Simulation summary

(100)-oriented ordered Cd0.2Zn0.8Se surface in I-4m2, 8.2 Å film / LDA / ionization potential: 5.7 eV
(100)-oriented ordered Ga0.4Al0.6Sb surface in C2, 19.4 Å film / HSE06@PBE / calculated band gap: 0.9 eV
Hf3S4Se2 in Cm / PBE+D3(BJ) (remark: doubtful) / mean electron mass: 0.51 electron masses
CdCl2 in R-3m / HSE / calculated band gap: 4.6 eV [expt.: band gap = 6.4 eV (single crystal, near-normal-incidence reflectance)]
tellurite (TeO2), ultrathin sheet, 2 layers / PBE+D3(BJ) / hole mass (harmonic mean over directions): 0.564 m_e
Ti2PbBaO6 in Imm2, Fe_Ti, 12.5% Fe / PBEsol+U / net spin moment of the cell: 4 μB / largest spin moment on one atom: 3.498 μB
Ni2P in P-62m / PW91 / density of states within about 0.4 eV of the Fermi level: 0.563 states/eV per atom
AgBP2S6 in C2 / GGA-PBEsol / calculated band gap: 1.0 eV